| Compound | Space group | Case | Theory | Result | experiment |
|---|---|---|---|---|---|
| ScInN2 | P4/mmm | - | DFT (LDA) | lowest ω_opt(Γ) (< 0 if imaginary) 152.1 cm^-1 | - |
| TaZr2VSi4 | Pmmm | - | PET-OMAD-S (machine-learned potential) | mean atomic volume 15.8 Å^3/atom | - |
| Al3Ag | P4/mmm | cell parameters taken from CoAl3 | MACE-MPA-0 (machine-learned potential) | lowest ω_opt(Γ) (< 0 if imaginary) 134.3 cm^-1 | - |
| RhGe | Pm-3m | - | DFT (r2SCAN) | calculated band-gap energy 0.00 eV | RhGe (P213): band gap = 0 eV (metallic, no gap) |